Simulation summary

compound, symmetry, case, experiment, functional, remark, result
AlB2-type LuB₂(112̄0) surface, "P6/mmm, hexagonal", 8.0 Å thin film, -, PBEsol, doubtful, mean density of states in a window of roughly ±0.2 eV centred on EF 0.358 states/eV per atom
D019 Ti₃In, "P6₃/mmc, hexagonal", -, -, revPBE, doubtful, mean density of states in a window of roughly ±0.2 eV centred on EF 0.819 states/eV per atom
Hf1 N1, "P6₃/mmc, hexagonal", -, -, MS2, -, mean density of states in a window of roughly ±0.2 eV centred on EF 0.257 states/eV per atom
ordered NiP₀.₅As₀.₅(010) surface, "C2/m, monoclinic", 7.0 Å thin film, -, RPBE, -, mean density of states in a window of roughly ±0.2 eV centred on EF 0.470 states/eV per atom
Cr1 Si4 W1(100) surface, "C2/m, monoclinic", 11.5 Å thin film, -, rev-vdW-DF2, doubtful, mean density of states in a window of roughly ±0.2 eV centred on EF 0.543 states/eV per atom
As2 Ba1 Ni2(001) surface, "C2/m, monoclinic", 3.9 Å thin film, -, r2SCAN, -, mean density of states in a window of roughly ±0.2 eV centred on EF 0.465 states/eV per atom
β1-Cu₃Al(110) surface, -, 4.1 Å thin film, -, r2SCAN, -, mean density of states in a window of roughly ±0.2 eV centred on EF 0.410 states/eV per atom
Y2AlSi2, Immm, "(100) surface, 6.1 Å film", -, r2SCAN, -, mean density of states in a window of roughly ±0.2 eV centred on EF 0.648 states/eV per atom
MoPt2-type VPt2, Immm, "(010) surface, 3.8 Å film", -, PBEsol, -, mean density of states in a window of roughly ±0.2 eV centred on EF 1.794 states/eV per atom
Cu1 O2 Sn1, "P4mm, tetragonal", "two-dimensional structure, 3 ML", -, LDA, doubtful, mean density of states in a window of roughly ±0.2 eV centred on EF 0.503 states/eV per atom
C1 N2 Ta2 W1(010) surface, "Amm2, orthorhombic", 9.2 Å thin film, -, PBE, -, mean density of states in a window of roughly ±0.2 eV centred on EF 0.570 states/eV per atom
body-centered cubic Tl(111) surface, -, 16.1 Å thin film, -, RPBE, doubtful, mean density of states in a window of roughly ±0.2 eV centred on EF 0.306 states/eV per atom
PtPdGeSi, Pmn21, -, -, PBE+SOC, -, mean density of states in a window of roughly ±0.2 eV centred on EF 0.260 states/eV per atom
Mn1 O2, -, "(100)-oriented film, t ≈ 9 Å, outermost O atoms replaced with Se", -, PBEsol, -, mean density of states in a window of roughly ±0.2 eV centred on EF 0.399 states/eV per atom; degree of spin polarisation around EF 16.22 %; highest spin magnetic moment among all atomic sites 2.834 μ_B
FeNiB2, P21/m, "(010) surface, 9.1 Å film", -, rev-vdW-DF2, doubtful, mean density of states in a window of roughly ±0.2 eV centred on EF 0.446 states/eV per atom
Mo1 S4 Sn1, "Pmmn, orthorhombic", "two-dimensional structure, 2 ML", -, PBE+D3(BJ), -, mean density of states in a window of roughly ±0.2 eV centred on EF 0.357 states/eV per atom
Fe3 Pd1(110) surface, "Fm3̄m, cubic", 4.1 Å thin film, -, PBE, -, mean density of states in a window of roughly ±0.2 eV centred on EF 0.945 states/eV per atom; degree of spin polarisation around EF -64.23 %; highest spin magnetic moment among all atomic sites 2.996 μ_B
C1 Hf1 N2 Ti2(010) surface, "Imm2, orthorhombic", 8.7 Å thin film, -, PBE, -, mean density of states in a window of roughly ±0.2 eV centred on EF 0.279 states/eV per atom
Co(001) surface, "Fm3̄m, cubic", 15.6 Å thin film, -, PBEsol, -, mean density of states in a window of roughly ±0.2 eV centred on EF 1.131 states/eV per atom; degree of spin polarisation around EF -75.38 %; highest spin magnetic moment among all atomic sites 1.889 μ_B
Ti, -, "(0001)-oriented film, ~14 Å thick", -, revPBE, -, mean density of states in a window of roughly ±0.2 eV centred on EF 1.511 states/eV per atom
ordered Ta₀.₅Nb₀.₅N(112̄0) surface, "P6̄m2, hexagonal", 7.3 Å thin film, -, PBE, -, mean density of states in a window of roughly ±0.2 eV centred on EF 0.485 states/eV per atom
Ag2 Ni1 Sn1(100) surface, "P4/nmm, tetragonal", 6.2 Å thin film, -, PBEsol, -, mean density of states in a window of roughly ±0.2 eV centred on EF 0.526 states/eV per atom
rocksalt SnSb, -, -, -, PBEsol, -, mean density of states in a window of roughly ±0.2 eV centred on EF 0.482 states/eV per atom; average Fermi velocity 13.02 10⁵ m/s
Ta1 W1(010) surface, "P2/m, monoclinic", 11.3 Å thin film, -, PBEsol, doubtful, mean density of states in a window of roughly ±0.2 eV centred on EF 0.842 states/eV per atom
C1 Ta1 V1(112̄0) surface, "P3m1, trigonal", 4.5 Å thin film, -, PBEsol, -, mean density of states in a window of roughly ±0.2 eV centred on EF 0.927 states/eV per atom
Au1 Ni1 Sn1, -, "(001)-oriented film, t ≈ 12 Å, outermost Sn atoms replaced with In", -, AM05, doubtful, mean density of states in a window of roughly ±0.2 eV centred on EF 0.687 states/eV per atom
GdPt3, -, "(111) film, about 9 Å thick", -, rVV10+U, -, mean density of states in a window of roughly ±0.2 eV centred on EF 0.914 states/eV per atom; degree of spin polarisation around EF -1.09 %; highest spin magnetic moment among all atomic sites 6.896 μ_B
marcasite CrSb₂, -, -, "ordered moment = 1.94 μB (marcasite, for Cr, neutron diffraction)", LDA, -, mean density of states in a window of roughly ±0.2 eV centred on EF 0.592 states/eV per atom; degree of spin polarisation around EF -90.23 %; highest spin magnetic moment among all atomic sites 1.980 μ_B
antifluorite Be2B, Fm-3m, "(111) surface, 13.2 Å film", -, RPBE, -, mean density of states in a window of roughly ±0.2 eV centred on EF 0.383 states/eV per atom
ordered Hf₀.₅Zr₀.₅(112̄0) surface, "P6̄m2, hexagonal", 4.8 Å thin film, -, PBEsol, -, mean density of states in a window of roughly ±0.2 eV centred on EF 1.346 states/eV per atom
Mo1 P1, -, "(101̄0)-oriented film, ~8 Å thick", -, PBEsol, -, mean density of states in a window of roughly ±0.2 eV centred on EF 0.657 states/eV per atom
C2 Mo1 Si1(112̄0) surface, "P6₃mc, hexagonal", 4.6 Å thin film, -, LDA, -, mean density of states in a window of roughly ±0.2 eV centred on EF 0.315 states/eV per atom